Simulation summary

r²SCAN gives PbCu2SiS4 (P3221) a compression modulus of 60 GPa.
r²SCAN gives geikielite (MgTiO3) (R-3) a formation enthalpy of -3.26 eV atom⁻¹. Measurements on it find a formation enthalpy of -1570 kJ/mol (298 K, Kubaschewski's thermochemical tables).
r2SCAN+D4 predicts that a Si1 Te1 Zr1(001) slab (P4/nmm) has an E_vac − E_F of 4.85 eV.
HSE predicts that K2 Te3 Zr1 (P21/c) has a calculated band-gap energy of 0.78 eV.